First-principles data

- Lu2CN2O2 in P-3m1: r2SCAN incompressibility 141 GPa
- Co$_{3}$Pt$_{4}$Cu$_{5}$ in P3m1, trigonal: PBEsol incompressibility 218 GPa
- C$_{6}$H$_{10}$ClNPbS$_{2}$ in P$\bar{1}$, triclinic: rVV10 (remark: doubtful: it relaxed to a cell whose proportions differ from the given one's by over 8%) incompressibility 13 GPa
- CsRbCdFeH$_{6}$ in P3m1, trigonal, on the lattice of CsRbMgFeH6: r2SCAN incompressibility 30 GPa
- ScNi$_{2}$Zn in P4/mmm, tetragonal, on the lattice of TiNi2Zn: PBEsol incompressibility 190 GPa
- ordered Mg$_{0.5}$Cd$_{0.5}$SnSb$_{2}$ in I$\bar{4}$, tetragonal: PET-OMAD-S (machine-learned potential) incompressibility 44 GPa
- Cu2SiSeS2 in Cc: r2SCAN incompressibility 83 GPa
- BaPd$_{2}$Ga in Pmmn, orthorhombic: SevenNet-l3i5 (machine-learned potential) incompressibility 51 GPa
- TiNbCu$_{8}$ in P4/m, tetragonal: MACE-MPA-0 (machine-learned potential) incompressibility 145 GPa
- IrCu$_{4}$Al$_{2}$ in R$\bar{3}$m, rhombohedral: SevenNet-0 (machine-learned potential) incompressibility 101 GPa
- La$_{2}$Pt$_{5}$Si$_{2}$ in P4/mmm, tetragonal: r2SCAN incompressibility 139 GPa
- Ag$_{2}$SrO$_{2}$ in P$\bar{3}$m1, trigonal: BLYP incompressibility 73 GPa
- CrCo2NiN in P4/mmm: SevenNet-l3i5 (machine-learned potential) incompressibility 194 GPa
- ordered Mg$_{0.5}$Zn$_{0.5}$LaAl in Immm, orthorhombic: HSE06 incompressibility 47 GPa
- SrPd$_{2}$B$_{2}$ in Fddd, orthorhombic: PET-OMat-S (machine-learned potential) incompressibility 117 GPa
- ZrNbSi$_{2}$Sb$_{2}$ in P4mm, tetragonal, on the lattice of ZrNbSi2As2: PET-OMAD-S (machine-learned potential) incompressibility 209 GPa
- BaMgCo5P2 in P4/mmm: MACE-MPA-0 (machine-learned potential) incompressibility 97 GPa
- alpha-PbO2-type GeO$_{2}$: HSE06 incompressibility 267 GPa; vs lab value: bulk modulus 256 GPa (powder, diamond-anvil X-ray diffraction)
- Nb$_{3}$Ru$_{5}$Co$_{4}$ in Pmmm, orthorhombic: PBEsol incompressibility 279 GPa
- Mg$_{3}$AsCl$_{3}$ in Pm, monoclinic: PBEsol incompressibility 17 GPa
- CdPtPd2 in P4/mmm: PET-OMat-S (machine-learned potential) incompressibility 152 GPa
- HfRuGe in P$\bar{6}$m2, hexagonal: PBEsol incompressibility 190 GPa
- BiAgSe$_{2}$ in P$\bar{4}$2$_{1}$m, tetragonal: r2SCAN incompressibility 42 GPa
- BaCd$_{2}$Pd in Cmcm, orthorhombic: PET-OMat-S (machine-learned potential) incompressibility 32 GPa